Simulation summary

VTa5CN5 in P3m1, neutral antisite C on the N sublattice (site 1 of 5), 48-atom supercell, referenced to the pure elements
functional: DFT-r2SCAN
formation enthalpy: 1.81 eV

ordered Sr0.75Ca0.25F2 in I4/mmm, Ag substitutional on Ca, on 1 of 4 sublattice sites
functional: DFT-r2SCAN
ΔE_sub: 9.68 eV

Al3Ga4Ag in C2/m
functional: SevenNet-0 (machine-learned potential)
remark: doubtful: it relaxed to a cell whose proportions differ from the given one's by over 8%; without LO-TO splitting
top zone-centre optical mode: 259 1/cm

(1 1 0) Mo3V8 surface in C2/m, 7.9 Å thick film
functional: DFT-PBEsol
N(E) within ~0.2 eV of EF: 1.171 states/eV per atom

Cu2Mg in P6_3/mmc
functional: MS-PBEl
remark: doubtful: it includes the strain energy of another functional's geometry
formation enthalpy: -0.15 eV per atom
experiment: Cu2Mg (Fd-3m): formation enthalpy -33.55 kJ/mol, or -0.1159 eV/atom (calorimetry)

CaIn2TiO6 in R3, neutral Ti vacancy, 40-atom cell
functional: DFT-r2SCAN
mean outward relaxation of the nearest neighbours around the defect: 0.257 angstrom
displacement d_max of the most displaced host atom: 0.330 angstrom

(1 0 0) AlBAs2 surface in P-4m2, 9.1 Å thick film
functional: DFT (LDA)
remark: doubtful: it includes the strain energy of another functional's geometry
surface energy per unit area: 1.05 J m-2

Ga7P6As in R3m
functional: HISS
computed largest spacing between adjacent energy levels near the Fermi level: 2.273 eV
computed occupied-unoccupied gap: 2.273 eV

Rh2As2TeSe in P21
functional: DFT-r2SCAN
electron effective mass: 0.40 m0

W3Ta5 in P4/mmm, neutral antisite W on the Ta sublattice (site 2 of 3), simulation box of 32 atoms
functional: HSEsol
N(E) within ~0.4 eV of EF: 0.728 states/eV per atom

(1 0 1) AlFe3V2 surface in P4/mmm, 10.8 Å thick film
functional: DFT-PBEsol
magnetic moment per atom: 0.13 μB per atom

(1 1 0) AlCuIrHf surface in F-43m, 8.8 Å thick film
functional: vdW-DF-cx
N(E) within ~0.2 eV of EF: 0.569 states/eV per atom

Co3MoSi5 in I-4m2, neutral interstitial Co, simulation box of 36 atoms
functional: DFT-PBEsol
N(E) within ~0.4 eV of EF: 0.265 states/eV per atom

FeNb2TeS5 in Cm
functional: DFT-HSE06
computed energy gap: 0.00 eV

Mo3Se4 in R-3, C substitutional on Se (3-fold site), on 1 of 16 sublattice sites
functional: DFT-HSE06
computed largest spacing between adjacent energy levels near the Fermi level: 1.015 eV
computed occupied-unoccupied gap: 0.219 eV
experiment: undoped Mo3Se4 (Chevrel phase, R-3): band gap 0 eV (a metal, no gap)

ordered ZrSe1.5Te0.5, neutral vacancy on the Se sublattice (site 3 of 3) in a sheet, simulation box of 24 atoms
functional: DFT (LDA)
computed largest spacing between adjacent energy levels near the Fermi level: 0.740 eV
computed occupied-unoccupied gap: 0.024 eV